Simulation summary

PBEsol gives BaIn3Al (I4mm) a volume of 27.4 Å³/atom.
r²SCAN+rVV10 gives BaSrPb (Pmc21) a volume of 41.1 Å³/atom.
r²SCAN+rVV10 gives Tl2O (R-3m) a volume of 22.7 Å³/atom. When it is measured, the volume is 22.51 Å³/atom (diffraction).
r²SCAN predicts that Sc2ZrO5 (P-1) has a volume of 11.8 Å³/atom.
r²SCAN gives CaAuBi (P63/mmc) a volume of 27.4 Å³/atom. Experimentally, CaAuBi (F-43m) has a volume of 26.80 Å³/atom (diffraction).
PBEsol gives YB3O6 (C2) a volume of 12.2 Å³/atom.
r²SCAN predicts that SrGaH5 (R32) has a volume of 11.0 Å³/atom.
r²SCAN gives NiSbTe (P3m1) a volume of 22.9 Å³/atom.
r²SCAN gives Lu2CoGa8 (P4/mmm) a volume of 16.9 Å³/atom.
r²SCAN+rVV10 gives KPb2SbTe4 (R3m) a volume of 35.0 Å³/atom.
r²SCAN+rVV10 predicts that Li3BiS3 (Pmn21) has a volume of 19.7 Å³/atom.
r²SCAN+rVV10 gives LiOCN (R3m) a volume of 10.5 Å³/atom.